First-principles data

Compound	Symmetry	Method	Theoretical VBM–CBM gap [eV]	lab value
trigonal GeSi13C14	P3, No. 143	HSE06 hybrid DFT	3.17	-
cubic ordered Sr0.25Ca0.75Se	Pm-3m, No. 221	an optimally tuned hybrid with spin-orbit coupling	3.68	-
Pd25Ge9	P-3	r2SCAN meta-GGA	0.00	-
MnP-type WP	-	DFT-LDA	0.00	band gap = 0 eV (a metal, no gap)
hexagonal ordered Mg0.75Zn0.25O	P6_3/mmc, No. 194	HSE06 hybrid DFT	3.87	-
Pb7PtTi16O40	Amm2	r2SCANh	3.04	-
3R-MoSe2	R3m	DD-r2SCANH with spin-orbit coupling	1.34	MoSe2 (R3m): optical gap = 1.54 eV (nanostructure, 1 layer, photoluminescence)
hexagonal Y2RbAsTe2	P6_3/mmc, No. 194	HSE06 hybrid DFT	0.88	-